Computed values

IrO2, freestanding sheet, bilayer, parallel stacking, O above subsurface O
functional: r2SCAN+D3(BJ)
a-axis lattice constant: 3.126 Å
average distance from each atom to its closest neighbor: 2.018 Å
z_max − z_min of the atomic positions: 6.000 Å
vertical separation of the two layer centers: 4.189 Å

Sb2Te3, freestanding sheet, bilayer, 180° twist, Te on top of Te
functional: PBE+D3(BJ)
a-axis lattice constant: 4.238 Å
average distance from each atom to its closest neighbor: 3.024 Å
z_max − z_min of the atomic positions: 18.55 Å
vertical separation of the two layer centers: 11.15 Å

L21 Ni2MnIn
functional: DFT (PBEsol)
a-axis lattice constant: 5.959 Å
ρ: 9.013 g cm⁻³
average distance from each atom to its closest neighbor: 2.580 Å
mean separation ⟨d⟩ between nickel and its 8 closest neighbors: 2.580 Å
measured: a = 6.075 Å (diffraction)

TaS2, sheet, two layers, turned 180°, S over S
functional: PBE+D3(BJ)
a-axis lattice constant: 3.337 Å
average distance from each atom to its closest neighbor: 2.468 Å
z_max − z_min of the atomic positions: 9.464 Å
vertical separation of the two layer centers: 6.374 Å

GaAlAs2 (space group R3m, #160)
functional: DFT (PBE)
a-axis lattice constant: 4.060 Å
length of lattice vector c: 39.75 Å
ρ: 4.329 g cm⁻³
average distance from each atom to its closest neighbor: 2.483 Å
mean separation ⟨d⟩ between arsenic and its 4 closest neighbors: 2.486 Å

TiSnS4 (space group P3m1, #156)
functional: PBE+D3(BJ)
a-axis lattice constant: 3.530 Å
length of lattice vector c: 11.48 Å
ρ: 3.953 g cm⁻³
average distance from each atom to its closest neighbor: 2.497 Å
mean separation ⟨d⟩ between sulfur and its 3 closest neighbors: 2.497 Å

C, sheet
functional: rev-vdW-DF2
a-axis lattice constant: 2.468 Å
average distance from each atom to its closest neighbor: 1.425 Å
z_max − z_min of the atomic positions: 0.000 Å

SiTe2, freestanding sheet
functional: PBE+D3(BJ)
a-axis lattice constant: 3.748 Å
average distance from each atom to its closest neighbor: 2.709 Å
z_max − z_min of the atomic positions: 3.258 Å

tetragonal PbTiO3 (space group P4mm, #99)
functional: DFT (PBE)
a-axis lattice constant: 3.844 Å
length of lattice vector c: 4.757 Å
ρ: 7.161 g cm⁻³
average distance from each atom to its closest neighbor: 1.991 Å
mean Ti NN distance: 1.745 Å
measured: a = 3.896, c = 4.144 Å (tetragonal perovskite, 298 K), density 7.9 g/cm³ (single crystal)

InSe, freestanding sheet, 2L, θ = 180°, Se atop In
functional: PBE+D3(BJ)
a-axis lattice constant: 4.022 Å
average distance from each atom to its closest neighbor: 2.659 Å
z_max − z_min of the atomic positions: 13.78 Å
vertical separation of the two layer centers: 8.396 Å

Ge2SbScSe5, freestanding sheet, parallel-stacked bilayer, Se on top of Se
functional: rev-vdW-DF2
a-axis lattice constant: 3.965 Å
average distance from each atom to its closest neighbor: 2.759 Å
z_max − z_min of the atomic positions: 29.83 Å
vertical separation of the two layer centers: 16.71 Å

PbI2, freestanding sheet, bilayer, 180° twist, I on top of I
functional: PBE+D3(BJ)
a-axis lattice constant: 4.536 Å
average distance from each atom to its closest neighbor: 3.241 Å
z_max − z_min of the atomic positions: 11.71 Å
vertical separation of the two layer centers: 7.887 Å

ZrS2, sheet, two layers, turned 180°, S over S
functional: PBE+D3(BJ)
a-axis lattice constant: 3.638 Å
average distance from each atom to its closest neighbor: 2.557 Å
z_max − z_min of the atomic positions: 9.188 Å
vertical separation of the two layer centers: 6.269 Å

InGaAs2 (space group Pmc2_1, #26)
functional: DFT (PBEsol)
a-axis lattice constant: 4.131 Å
unit-cell parameter b: 7.188 Å
length of lattice vector c: 6.821 Å
ρ: 5.483 g cm⁻³
average distance from each atom to its closest neighbor: 2.496 Å
mean separation ⟨d⟩ between gallium and its 4 closest neighbors: 2.467 Å

PtS2, sheet
functional: PBE+D3(BJ)
a-axis lattice constant: 3.537 Å
average distance from each atom to its closest neighbor: 2.390 Å
z_max − z_min of the atomic positions: 2.483 Å

anatase (TiO2)
functional: DFT (PBEsol)
a-axis lattice constant: 3.773 Å
length of lattice vector c: 9.564 Å
ρ: 3.896 g cm⁻³
average distance from each atom to its closest neighbor: 1.930 Å
mean separation ⟨d⟩ between titanium and its 6 closest neighbors: 1.948 Å
measured: a = 3.782, c = 9.502 Å (anatase, single crystal, diffraction), density 3830 kg/m³ (anatase)